First-principles data

- YAlO3 (Pnma): PBEsol mean atomic volume 10 Å^3/atom; vs observed: YAlO3 (P63/mmc): volume 12.34 Å³/atom (diffraction)
- Ca₂AlNbO₆ (#12): SevenNet-0 (machine-learned potential) shear modulus (VRH average) 84.02 GPa, E_Hill 215.8 GPa, Poisson's ratio (Hill) 0.284, longitudinal sound velocity vl (polycrystalline) 8.069 km s⁻¹, aggregate shear-wave velocity VS 4.431 km s⁻¹, Debye temperature (elastic) 651.8 K